{"formula": "ordered Ta₀.₅Nb₀.₅C", "sg": "No. 166", "xc": "PBE", "enthalpy of formation [eV atom⁻¹]": -0.65}
{"formula": "magnesium chromate", "sg": "No. 141", "xc": "RPBE", "minimum optical phonon frequency ω_min at the Γ point (imaginary modes negative) [cm⁻¹]": 80.63}
{"formula": "Nb2CuAl", "sg": "Pmmm", "xc": "WC", "near-Fermi-level density of states (DOS, window half-width ≈ 0.2 eV) [states/eV per atom]": 0.654, "mean carrier speed at the Fermi energy [10⁵ m/s]": 3.832}
{"formula": "NaCl-type tin antimonide", "case": "+2.4% isotropic strain within the (001) plane", "xc": "PBE+D3(BJ)", "remark": "without LO-TO splitting", "maximum zone-center phonon frequency (no LO-TO splitting) [cm⁻¹]": 109}
{"formula": "ordered MoS₀.₅SeTe₀.₅", "sg": "No. 156", "case": "P3m1 chemical order, 4% hetero-pairs", "xc": "PBE+D3(BJ)", "volume [A^3/atom]": 20.0}
{"formula": "GaBNSb", "sg": "No. 160", "xc": "optB86b-vdW", "near-Fermi-level density of states (DOS, window half-width ≈ 0.2 eV) [states/eV per atom]": 0.130}
{"formula": "titanium(IV) sulfide", "sg": "No. 137", "case": "pressure: 4 GPa", "xc": "GFN1-xTB (tight binding)", "remark": "doubtful", "DOS(E_F) [states/eV per atom]": 2.001}
{"formula": "cubic double perovskite Sr₂GaSbO₆", "case": "+1% isotropic strain within the (110) plane", "experiment": "unstrained Sr2GaSbO6 (B-site ordered tetragonal double perovskite, I4/m): band gap 3.83 eV (powder, 300 K, diffuse reflectance)", "xc": "RPBE", "calculated E_gap [eV]": 0.00}
{"formula": "Hf₄AlN₃", "sg": "No. 194", "case": "+1.5% isotropic strain within the (0001) plane", "xc": "PBE", "volume [A^3/atom]": 14.0}
{"formula": "SmCrS3", "sg": "Pnma", "experiment": "a = 7.64, b = 3.74, c = 12.97 Å (on the paper's own axes)", "xc": "PBE", "a-axis length [angstrom]": 7.603, "length of lattice vector b [angstrom]": 3.742, "c lattice constant [angstrom]": 13.08}
{"formula": "BaTi2SnO6", "sg": "P4/mmm", "xc": "MACE-MPA-0 (machine-learned potential)", "volume [A^3/atom]": 12.8}
{"formula": "In₂VPO₈", "sg": "No. 38", "case": "+1.2% isotropic strain within the (001) plane", "xc": "r2SCAN", "hole eff. mass (directional harmonic avg.) [m₀]": 1.650, "energy difference ΔE with respect to the unstrained lattice [meV/atom]": 2.158, "average in-plane stress (σ_xx + σ_yy)/2 (tensile > 0) [GPa]": 2.495}
{"formula": "Ca₄Co₅AsP₄", "sg": "No. 63", "xc": "PBE", "volume [A^3/atom]": 16.6}
{"formula": "Na₂CoGeO₄", "sg": "No. 31", "case": "+1% isotropic strain within the (100) plane", "xc": "PBEsol", "a-axis length [angstrom]": 6.323, "length of lattice vector b [angstrom]": 6.271, "c lattice constant [angstrom]": 5.407, "ρ [g/cm³]": 3.741, "⟨d_NN⟩ [angstrom]": 1.917, "minimum first-shell distance around Ge [angstrom]": 1.766}
{"formula": "WC-type tantalum mononitride", "experiment": "a = 2.933, c = 2.864 Å (WC type, formed under pressure); TaN (hexagonal, P-62m): density 14.36 g/cm³ (theoretical density)", "xc": "PBE", "ρ [g/cm³]": 14.79, "⟨d_NN⟩ [angstrom]": 2.238, "a-axis length [angstrom]": 2.952, "c lattice constant [angstrom]": 2.900, "mean Ta-site bond distance (CN = 6) [angstrom]": 2.238}
{"formula": "InScN2", "sg": "P-4m2", "xc": "PBEsol", "electron effective mass [m₀]": 0.27}
{"formula": "ordered MgSn₀.₅Si₀.₅As₂", "sg": "No. 5", "xc": "MACE-MPA-0 (machine-learned potential)", "enthalpy of formation [eV atom⁻¹]": -0.30}
{"formula": "La₂YAlO₆", "sg": "No. 156", "xc": "PBE0", "calculated E_gap [eV]": 4.92}
{"formula": "lithium ditungstate", "sg": "No. 2", "case": "+2% isotropic strain within the (001) plane", "xc": "PBEsol", "energy difference ΔE with respect to the unstrained lattice [meV/atom]": 2.999, "average in-plane stress (σ_xx + σ_yy)/2 (tensile > 0) [GPa]": 2.314}
{"formula": "Ag₂Cu₂TeO₆", "sg": "No. 12", "xc": "PBE0", "total magnetic moment per atom [μB/atom]": 0.00}
{"formula": "FeCo2Ni", "sg": "P4/mmm", "xc": "EAM (force field)", "volume [A^3/atom]": 11.2}
{"formula": "cubic indium(III) arsenide", "sg": "No. 216", "case": "(001) in-plane biaxial strain of -4.5%, no out-of-plane cell relaxation", "xc": "GFN1-xTB (tight binding)", "minimum optical phonon frequency ω_min at the Γ point (imaginary modes negative) [cm⁻¹]": 269.0}
{"formula": "TeGeO₄", "sg": "No. 65", "xc": "PBEsol", "enthalpy of formation [eV atom⁻¹]": -1.16}
{"formula": "ZrSn₄S₁₀", "sg": "No. 164", "xc": "PET-OMat-S+D3(BJ) (machine-learned potential)", "G_H [GPa]": 24.17, "Young's modulus (Voigt–Reuss–Hill average) [GPa]": 60.15, "elastic stiffness coefficient c11 [GPa]": 135.8, "elastic stiffness coefficient c12 [GPa]": 35.87, "elastic stiffness coefficient c13 [GPa]": 13.79, "elastic stiffness coefficient c33 [GPa]": 35.17}
{"formula": "Pt2La", "sg": "Fd-3m", "case": "on the lattice of Mg2La", "xc": "PBEsol", "remark": "doubtful", "near-Fermi-level density of states (DOS, window half-width ≈ 0.2 eV) [states/eV per atom]": 0.539}
{"formula": "B₂NAs", "sg": "No. 187", "xc": "GW (G₀W₀@PBE)", "calculated direct gap E_g,dir [eV]": 0.744}
{"formula": "SrHfSb₂Te₂", "sg": "No. 99", "case": "-1.5% isotropic strain within the (100) plane", "xc": "PET-OMAD-S+D3(BJ) (machine-learned potential)", "volume [A^3/atom]": 25.8}
{"formula": "Rb₂PdC₂", "sg": "No. 164", "xc": "AM05", "minimum optical phonon frequency ω_min at the Γ point (imaginary modes negative) [cm⁻¹]": 35.94, "mean high-frequency relative permittivity": 5.258, "isotropically averaged refractive index n(λ → ∞)": 2.293}
{"formula": "beta-magnesium dichloride", "experiment": "MgCl2 (R-3m): band gap 9.2 eV", "xc": "LDA", "calculated direct gap E_g,dir [eV]": 5.100}
{"formula": "2H-copper gallium oxide", "xc": "r2SCAN+D3(BJ)", "remark": "doubtful: it includes the strain energy of another functional's geometry", "energy difference ΔE relative to Cmmm (form 1) [meV/atom]": -267.2}
{"formula": "Sc₃GaO₆", "sg": "No. 148", "xc": "MACE-MPA-0 (machine-learned potential)", "enthalpy of formation [eV atom⁻¹]": -3.23}
{"formula": "Ta₂WCo₉", "sg": "No. 160", "case": "[11-20] axis strained by +1.5%, remaining dimensions unchanged", "xc": "PBEsol", "near-Fermi-level density of states (DOS, window half-width ≈ 0.4 eV) [states/eV per atom]": 0.996, "energy difference ΔE with respect to the unstrained lattice [meV/atom]": 3.686, "axial stress under uniaxial loading (tensile positive) [GPa]": 6.930}